* Rh2ZnB2 in I4/mmm: MACE-MPA-0 (machine-learned potential) (remark: doubtful: it relaxed to a cell whose proportions differ from the given one's by over 8%; without LO-TO splitting) top optical phonon 593 cm-1
* B2 RhAl, (110) plane strained biaxially by -1%: r2SCAN+rVV10 volume 13.0 Å³/atom
* trigonal Sn$_3$Se$_4$Te$_2$ in P$\bar{3}$m1: GGA-PBEsol (remark: doubtful: it includes the strain energy of another functional's geometry) energy of formation -0.19 eV/atom
* Sr2PtO4 in Cmmm: r²SCAN highest zone-centre vibration of the computed cell 531.1 cm⁻¹
* Nb3AuN in Pm-3m: r²SCAN volume 15.3 Å³/atom
* monoclinic Rb$_2$H$_2$S in C2/c: LDA (remark: without LO-TO splitting) top optical phonon 4050 cm-1
* 3R-NbS$_2$, (0001) plane strained biaxially by -1%: HSEsol computed band gap 0.00 eV; vs experiment: unstrained NbS2 (2H, P63/mmc): band gap 0 eV (a metal, no gap)
* tetragonal Y$_4$ZnSi$_3$ in P4/mmm: r²SCAN energy of formation -0.49 eV/atom
* Ru2Al3 in I4/mmm, -3% biaxial strain in the (110) plane: PET-MAD-S 1.6 (machine-learned potential) energy relative to the unstrained cell 31.86 meV/atom, mean in-plane stress, positive in tension -13.21 GPa
* rhombohedral perovskite LaAlO$_3$, +2% strain along the [11$\bar{2}$0] axis, no transverse cell relaxation: r²SCAN computed smallest direct gap 4.258 eV; vs experiment: unstrained LaAlO3 (R-3c): band gap 5.6 eV (single crystal, optical measurement)
* tetragonal CdZnGeSe$_4$ in I$\bar{4}$, -2.4% axial strain in the [100] direction: r²SCAN energy relative to the unstrained cell 1.314 meV/atom, uniaxial stress, positive in tension -0.653 GPa
* orthorhombic Cs$_4$Na$_2$Li$_2$TeSe$_3$ in Fmm2, at a pressure of 4.5 GPa: PET-OMat-S (machine-learned potential) volume 28.7 Å³/atom
* hexagonal V$_3$Mo$_3$Ge$_2$Si in P$\bar{6}$2m: r²SCAN density of states within about 0.2 eV of the Fermi level 0.455 states/eV per atom
* tetragonal Ba$_3$Lu$_2$O$_7$ in I4/mmm: MACE-MPA-0 (machine-learned potential) (remark: without LO-TO splitting) top optical phonon 526 cm-1
* trigonal LaYO$_3$ in P$\bar{3}$m1, at a pressure of 7.5 GPa: GW (G0W0@r2SCAN) computed smallest direct gap 5.444 eV
* monoclinic PoTeCl$_2$ in C2/m: LDA bulk modulus 27 GPa
* tetragonal Co$_2$NiAl in P4/mmm, at a pressure of 6 GPa: GGA-PBEsol volume 10.7 Å³/atom
* hexagonal LiNbO$_2$ in P6$_3$/mmc: WC computed smallest direct gap 1.669 eV
* cubic ScRhCuMg in F$\bar{4}$3m: r²SCAN volume 15.9 Å³/atom
* rhombohedral LiSc$_2$TaO$_6$ in R3: r2SCAN+D3(BJ) energy of formation -3.40 eV/atom
* TbMn2Si2 in I4/mmm: PET-OMat-S (machine-learned potential) (remark: not the ground state) volume 15.7 Å³/atom
* chalcopyrite CuAlTe$_2$, (001) in-plane biaxial strain of -2.4%, no out-of-plane cell relaxation: r²SCAN energy relative to the unstrained cell 12.95 meV/atom, mean in-plane stress, positive in tension -3.331 GPa
* tetragonal BaIn$_2$Sb in P4mm: PET-OMat-S (machine-learned potential) volume 34.7 Å³/atom
* Nb2MoAu in Fm-3m: r2SCAN-L volume 17.5 Å³/atom